First-principles data

Q: What does SevenNet-l3i5 (machine-learned potential) give for CsNbO3 (P4mm)?
A: The volume per atom is 18.9 Å3/atom.
In experiments on CsNbO3 (P21/c), the volume is 18.67 Å³/atom (diffraction).

Q: What does SCAN give for PbZnSSe (P6_3mc, hexagonal)?
A: The volume per atom is 27.9 Å3/atom.

Task: estimate the MACE-MPA-0 (machine-learned potential) result for ZrMoGaC (P3m1, trigonal).
Answer: volume per atom 14.9 Å3/atom

Q: What does DFT-PBEsol give for Hf5Mn4Cu (P4/mmm, tetragonal)?
A: The volume per atom is 15.5 Å3/atom.

Q: What does PET-OMat-S+D3(BJ) (machine-learned potential) give for Mg2CdI6 (C2/m, monoclinic)?
A: The volume per atom is 34.4 Å3/atom.

Task: estimate the EAM (force field) result for Co2Pt2Cu3 (C2/m, monoclinic) (-0.75% (001) biaxial strain).
Answer: volume per atom 12.0 Å3/atom

Q: What does DFT-r2SCAN give for Mo2Co3 (R-3m, rhombohedral)?
A: The volume per atom is 13.1 Å3/atom.

Task: estimate the DFT-PBEsol result for ordered Ag3OCl0.5Br0.5 (Cmmm, orthorhombic).
Answer: volume per atom 17.4 Å3/atom